DFT results

When Al5Sb3Bi2 [R3m] is calculated with PET-OMat-S (machine-learned potential), the lowest zone-centre optic mode frequency (negative when imaginary) is 30.86 cm^-1.

We ran DFT (PBE) on rutile GeO2 [P42/mnm] (+0.75% biaxial strain in the (001) plane) (remark: without LO-TO splitting) and found that its highest-frequency Γ mode without LO–TO splitting is 774 cm^-1. In the lab, unstrained GeO2 (rutile-type, P42/mnm) shows a highest zone-centre phonon of 873 cm⁻¹ (300 K, micro-Raman spectroscopy).

We ran DFT (PBE) on LuDyNi12P7 [P-6] and found that its heat of formation is -0.78 eV atom⁻¹.

We ran AM05 on Sr3P2As4I4 [P3m1, no. 156] and found that its mean atomic volume is 34.6 Å3/atom.

When trivanadium silicide (V3Si) [Fm-3m, no. 225] is calculated with DFT (PBEsol) (remark: without LO-TO splitting), the highest-frequency Γ mode without LO–TO splitting is 377 cm^-1.

We ran PET-OMat-S (machine-learned potential) on intermetallic Ti2NbCu3 [P3m1, no. 156] and found that its heat of formation is 0.14 eV atom⁻¹.

We ran GFN1-xTB (tight binding) on lithium molybdenum sulfide (LiMo3S6) [P-3m1, no. 164] and found that its electronic DOS in a window of about ±0.2 eV centered on the Fermi energy is 0.671 states/eV per atom.

We ran r2SCAN meta-GGA on PtIrGeSi [Pm] and found that its computed bandgap energy is 0.00 eV.